According to r²SCAN, dicopper tin trisulfide [Imm2] (remark: without LO-TO splitting) has an ω<sub>max</sub>(Γ) of 350 cm^-1.
At the PET-OMat-S (machine-learned potential) level, Ga<sub>3</sub>P<sub>2</sub>As [I-4m2] (ε<sub>biax</sub> = -3% in the (001) plane, all other strains zero) (remark: without LO-TO splitting) shows an ω<sub>max</sub>(Γ) of 380 cm^-1.
At the PBEsol level, VPt intermetallic [P4/mmm] (remark: without LO-TO splitting) shows an ω<sub>max</sub>(Γ) of 230 cm^-1.
According to r²SCAN, YbPdLi<sub>4</sub> intermetallic [F-43m] (remark: without LO-TO splitting) has an ω<sub>max</sub>(Γ) of 566 cm^-1.
At the rVV10 level, ZrHfSe<sub>2</sub>Te<sub>2</sub> [P2/m] (remark: without LO-TO splitting) shows an ω<sub>max</sub>(Γ) of 214 cm^-1.
According to SevenNet-l3i5 (machine-learned potential), calcium manganese fluoride (CaMnF<sub>6</sub>) [R-3] (-1.5% [0001] uniaxial strain) (remark: without LO-TO splitting) has an ω<sub>max</sub>(Γ) of 595 cm^-1.
According to Stillinger-Weber (force field), Hg2Zn4S5Se [R3m] (-1% biaxial strain in the (0001) plane) (remark: without LO-TO splitting) has an ω<sub>max</sub>(Γ) of 459 cm^-1.
According to PBEsol, cobalt palladium silicide (CoPd<sub>3</sub>Si<sub>8</sub>) [Cmmm] (remark: without LO-TO splitting) has an ω<sub>max</sub>(Γ) of 385 cm^-1.
According to r²SCAN, potassium aurate [Cmcm] (remark: without LO-TO splitting) has an ω<sub>max</sub>(Γ) of 609 cm^-1.
According to PBEsol, calcium orthostannate [Pbam] (remark: without LO-TO splitting) has an ω<sub>max</sub>(Γ) of 600 cm^-1.
At the HSE06 level, KIBr<sub>2</sub> [R-3m] (remark: without LO-TO splitting) shows an ω<sub>max</sub>(Γ) of 167 cm^-1.
According to r²SCAN, rubidium indium hydride (Rb<sub>2</sub>InH<sub>5</sub>) [I4mm] (remark: without LO-TO splitting) has an ω<sub>max</sub>(Γ) of 1609 cm^-1.
At the MACE-MPA-0 (machine-learned potential) level, Co2Al2Si [P-3m1] (remark: without LO-TO splitting) shows an ω<sub>max</sub>(Γ) of 344 cm^-1.
According to MACE-MPA-0 (machine-learned potential), LaInSeS [Pm] (lattice fixed to that of LaAlSeS) (remark: without LO-TO splitting) has an ω<sub>max</sub>(Γ) of 204 cm^-1.
According to PBEsol, L12 Pt<sub>3</sub>Cd (lattice fixed to that of Pt<sub>3</sub>Ag) (remark: doubtful: differences from other cells or methods may come from unequal k-meshes, smearings or other settings; without LO-TO splitting) has an ω<sub>max</sub>(Γ) of 211 cm^-1.
At the r²SCAN level, Ga<sub>2</sub>AlNP<sub>2</sub> [I-4m2] (remark: without LO-TO splitting) shows an ω<sub>max</sub>(Γ) of 528 cm^-1.
At the PET-OMAD-S (machine-learned potential) level, BaRh<sub>2</sub>Sn intermetallic [R-3m] (+0.75% [0001] uniaxial strain) (remark: without LO-TO splitting) shows an ω<sub>max</sub>(Γ) of 218 cm^-1.
At the PBEsol level, Pb3Sn3S4Se2 [P3m1] (remark: without LO-TO splitting) shows an ω<sub>max</sub>(Γ) of 231 cm^-1.
According to PBEsol, gamma-Ge3N4 [Fd-3m] (+3% uniaxial strain along [111]) (remark: without LO-TO splitting) has an ω<sub>max</sub>(Γ) of 799 cm^-1. As measured, unstrained Ge3N4 (Fd-3m) has a highest zone-centre phonon of 856 cm⁻¹ (powder, Raman spectroscopy).
At the r²SCAN level, strontium phosphide (SrP<sub>4</sub>) [P2<sub>1</sub>/c] (remark: without LO-TO splitting) shows an ω<sub>max</sub>(Γ) of 482 cm^-1.
According to PET-OMat-S (machine-learned potential), Ga<sub>2</sub>Al<sub>3</sub>Sb<sub>3</sub>As<sub>2</sub> [Imm2] (remark: without LO-TO splitting) has an ω<sub>max</sub>(Γ) of 330 cm^-1.
At the PBEsol level, BaAuZnGa2 [I-4m2] (remark: without LO-TO splitting) shows an ω<sub>max</sub>(Γ) of 169 cm^-1.
At the r²SCAN level, scandium indium aluminum nitride (Sc<sub>2</sub>In<sub>2</sub>AlN<sub>5</sub>) [R3m] (P = 4 GPa) (remark: without LO-TO splitting) shows an ω<sub>max</sub>(Γ) of 694 cm^-1.
At the GFN1-xTB (tight binding) level, In<sub>5</sub>P<sub>4</sub>Sb [Cm] (remark: without LO-TO splitting) shows an ω<sub>max</sub>(Γ) of 342 cm^-1.